Calculated properties

## Ag2CO3 in P21/m, -2.4% uniaxial strain along [010], other dimensions held
r²SCAN results
energy relative to the unstrained cell: 4.375 meV/atom
uniaxial stress, positive in tension: -4.195 GPa

## ordered TiSi0.25Ge0.75 in Pmm2
PBEsol results
remark: doubtful
density of states within about 0.2 eV of the Fermi level: 0.469 states/eV per atom

## ScInAl2O6 in R3, -4.5% uniaxial strain along [0001], other dimensions held
SevenNet-0 (machine-learned potential) results
energy relative to the unstrained cell: 15.47 meV/atom
uniaxial stress, positive in tension: -10.96 GPa

## ordered NbAs0.25P0.75 in Pmm2, (001) biaxial strain, ε = +2%
PET-OMat-S (machine-learned potential) results
volume: 17 Å³ per atom

## ordered In0.5Ga0.5P0.5Sb0.5 in Pmm2, (010) biaxial strain, ε = +1.6%
PBEsol results
lattice constant a: 4.253 Å
lattice constant b: 4.214 Å
lattice constant c: 6.126 Å
density: 5.102 g/cm³
mean distance to the nearest neighbour: 2.540 Å
shortest distance from Sb to its first shell of neighbours: 2.628 Å

## HfNbC2 in P4/mmm
r²SCAN results
density of states within about 0.2 eV of the Fermi level: 0.281 states/eV per atom
mean Fermi velocity: 7.516 10⁵ m/s

## NbWO4 in Cmmm, +0.75% uniaxial strain along [100]
PBEsol results
density of states within about 0.2 eV of the Fermi level: 0.475 states/eV per atom
energy relative to the unstrained cell: 1.157 meV/atom
uniaxial stress, positive in tension: 4.586 GPa

## AlIn3O6 in R32, R3 order with 38% unlike pairs
revTPSS results
remark: doubtful: it includes the strain energy of another functional's geometry
formation energy: -1.9 eV per atom

## PtNi2 in Immm
r²SCAN results
density of states within about 0.2 eV of the Fermi level: 1.136 states/eV per atom
mean Fermi velocity: 3.223 10⁵ m/s
spin polarisation near the Fermi level: -74.57 %
largest spin moment on one atom: 0.829 μB

## TiNbCo2 in Pmm2
PBE results
density: 7.827 g/cm³
mean distance to the nearest neighbour: 2.519 Å
lattice constant a: 2.788 Å
lattice constant b: 4.243 Å
lattice constant c: 4.639 Å
mean distance from the Nb site to its 14 nearest neighbours: 2.810 Å

## Ag in Fm-3m
GFN1-xTB (tight binding) results
shear modulus (Hill average): 23.27 GPa
Young's modulus (Hill average): 65.29 GPa
elastic constant C11: 131.7 GPa
elastic constant C12: 102.5 GPa
elastic constant C44: 31.78 GPa
Poisson's ratio (Hill average): 0.403
observed: shear modulus = 29 GPa (fcc), Young's modulus = 75.8 GPa (298 K), C11 = 124 GPa (single crystal, 300 K), C12 = 93.7 GPa (single crystal, 298 K), C44 = 46 GPa (fcc, single crystal), Poisson's ratio = 0.37 (fcc, annealed)

## ordered SnGe1.5Si0.5N4 in Cm, (001) biaxial strain, ε = +1.5%
PET-OMAD-S (machine-learned potential) results
remark: without LO-TO splitting
highest zone-center phonon: 836 cm⁻¹

## CdZn3S2Se2 in R3m
MACE-MPA-0 (machine-learned potential) results
bulk modulus: 57 GPa

## IrAgCuIn in Pmmm, (001) biaxial strain, ε = -1.5%
r²SCAN results
density of states within about 0.2 eV of the Fermi level: 0.255 states/eV per atom
mean Fermi velocity: 7.184 10⁵ m/s
energy relative to the unstrained cell: 6.149 meV/atom
mean in-plane stress, positive in tension: -4.153 GPa

## CoPdSi2 in P21, (001) biaxial strain, ε = +2%
SevenNet-0 (machine-learned potential) results
volume: 13 Å³ per atom

## ordered In0.5Ga0.5N in P3m1
r²SCAN results
calculated smallest direct gap: 0.695 eV
observed: In0.5Ga0.5N (alloy, wurtzite, P63mc): band gap = 1.75 eV (film, 295 K, optical absorption)

## Li2ClF in P4/mmm, [100] axis strained uniaxially by -1.5%
PBE results
energy relative to the unstrained cell: 0.890 meV/atom
uniaxial stress, positive in tension: -1.175 GPa

## FeCoF4 in Cmmm
PBE results
bulk modulus: 102 GPa

## Sc2TiSiO7 in Cm
optB88-vdW results
remark: doubtful
electron effective mass: 3.36 electron masses

## kappa-Fe3AlC
PBE results
magnetic moment: 0.6 μB per atom

## GeBr4 in P-43m
PET-OMat-S+D3(BJ) (machine-learned potential) results
volume: 36 Å³ per atom
observed: GeBr4 (P21/c): volume = 34.68 Å³/atom (93 K, diffraction)

## ordered CsInBr1.5Cl1.5 in Fmm2
SevenNet-0 (machine-learned potential) results
remark: without LO-TO splitting
highest zone-center phonon: 223 cm⁻¹

## FePdNi in Imm2, [010] axis strained uniaxially by -1%
PBEsol results
density of states within about 0.2 eV of the Fermi level: 0.720 states/eV per atom
mean Fermi velocity: 3.727 10⁵ m/s
spin polarisation near the Fermi level: -56.70 %
largest spin moment on one atom: 2.858 μB
energy relative to the unstrained cell: 0.337 meV/atom
uniaxial stress, positive in tension: -0.835 GPa

## HfMoO5 in Pm, -3% uniaxial strain along [100]
PBE results
longest distance from Mo to its first shell of neighbours: 2.105 Å
mean transverse strain: 0.898 %

## Fe6CoNi in Amm2
SCAN results
magnetic moment: 2.4 μB per atom

## ordered NaIn0.5Ga0.5 in F-43m
r²SCAN results
density of states within about 0.2 eV of the Fermi level: 0.139 states/eV per atom

## Zr4ZnGeC2 in P-6m2, [11-20] axis strained uniaxially by +2.4%
SevenNet-0 (machine-learned potential) results
volume: 17 Å³ per atom

## RuCo5Cu in P-6m2, under +2.4% shear between [0001] and [1-100]
PBE results
density of states within about 0.4 eV of the Fermi level: 1.074 states/eV per atom
spin polarisation near the Fermi level: -37.53 %
largest spin moment on one atom: 1.658 μB
energy relative to the unstrained cell: 1.560 meV/atom
shear stress: 1.789 GPa

## ordered ScIn0.5Ga0.5O3 in R32, R32 atomic arrangement with 100% mixed pairs
SevenNet-0 (machine-learned potential) results
bulk modulus: 171 GPa

## MnFeC2O6 in R-3
r²SCAN+rVV10 results
volume: 10 Å³ per atom

## YGaAl4N6 in P3m1
SevenNet-0 (machine-learned potential) results
remark: without LO-TO splitting
highest zone-center phonon: 769 cm⁻¹

## RbCoNiF6 in Imma
r²SCAN results
magnetic moment: 0.2 μB per atom